| Formula | Space group | System | Theory | Result | measured |
|---|---|---|---|---|---|
| cubic SrF2 | Fm-3m | - | DFT-PBEsol | cell volume per atom 16.0 A^3/atom | volume 15.54 Å³/atom (diffraction) |
| SnSi₇C₈ | R3m | -1% uniaxial strain along [11-20] | PET-OMAD-S (machine-learned potential) | strain-induced change in total energy 1.398 meV atom⁻¹; uniaxial stress (tension positive) -4.046 GPa | - |
| LaNiAl3 | I4mm | - | DFT-PBE | DOS near EF (about ±0.2 eV) 0.553 states/eV per atom; G_Hill 46.94 GPa; polycrystalline Young's modulus (Hill) 119.0 GPa; single-crystal elastic constant C11 151.2 GPa; single-crystal elastic constant C12 36.55 GPa; single-crystal elastic constant C13 65.32 GPa | - |
| LiIr6P4 | P-6m2 | - | DFT (r2SCAN) | DOS near EF (about ±0.4 eV) 0.369 states/eV per atom | - |
| gallium(III) antimonide-I | - | - | DFT (r2SCAN) | Poisson's ratio (Voigt–Reuss–Hill average) 0.231; HV (empirical estimate) 5.332 GPa; vL (polycrystal) 4.282 km s⁻¹; speed of sound (shear waves, polycrystal) 2.532 km s⁻¹; elastic Debye temperature θD 272.2 K | Poisson's ratio 0.31 (zincblende), Knoop hardness 4.48 GPa (sphalerite, varies by 0.27 GPa with indenter orientation), longitudinal speed of sound 4.3 km/s, transverse speed of sound 2.52 km/s, Debye temperature 269 K |
| TiMg₇ | P6̄m2 | - | SCAN | total magnetic moment per atom 0.26 μB per atom | - |
| Al₂Ga₄P₃N₃ | Pm | - | PET-OMat-S (machine-learned potential) | formation energy per atom -0.45 eV per atom | - |
| HfIr3Rh3As4 | Amm2 | - | DFT-PBEsol | DOS near EF (about ±0.4 eV) 0.510 states/eV per atom | - |